Computed values

Zn2SnSeSCl4 (space group Pcca, #54) was studied in r²SCAN+rVV10, where its volume equals 25.2 Å³/atom. K2PdTeSe (space group Imm2, #44) was studied in vdW-DF3-opt2, where its volume equals 29.2 Å³/atom. TmBiO3 (space group R3c, #161) was studied in hybrid DFT (HSE06), where its volume equals 15.7 Å³/atom. Within DFT (r2SCAN), Pd3CuZn5 (space group C2/m, #12) (ISPIN = 1) is found to have a volume of 13.7 Å³/atom. MoBO3 (space group P6322, #182) was studied in r²SCAN+U, where its volume equals 10.3 Å³/atom. Within r²SCANh, magnesium tungstate (MgWO4) (space group C2/m, #12) is found to have a volume of 12.6 Å³/atom. In experiments on MgWO4 (P2/c), the volume is 10.98 Å³/atom (diffraction). Within vdW-DF3-opt2, Ba3Al2Si3 (space group Cmcm, #63) is found to have a volume of 27.1 Å³/atom. Within r²SCAN+rVV10, PdTe4 (space group Pmna, #53) is found to have a volume of 28.1 Å³/atom. Within DFT (r2SCAN), Zn2SiAs3 (space group Imm2, #44) is found to have a volume of 21.5 Å³/atom. MgAl2Zr7N11 (space group Cm) was studied in DFT (r2SCAN), where its volume equals 12.3 Å³/atom. Within DFT (r2SCAN), Y4AlS3 (space group Pm-3m) is found to have a volume of 22.6 Å³/atom. Within DFT (r2SCAN), Ba3Ta2Nb4Si4O26 (space group Cm, #8) is found to have a volume of 14.1 Å³/atom.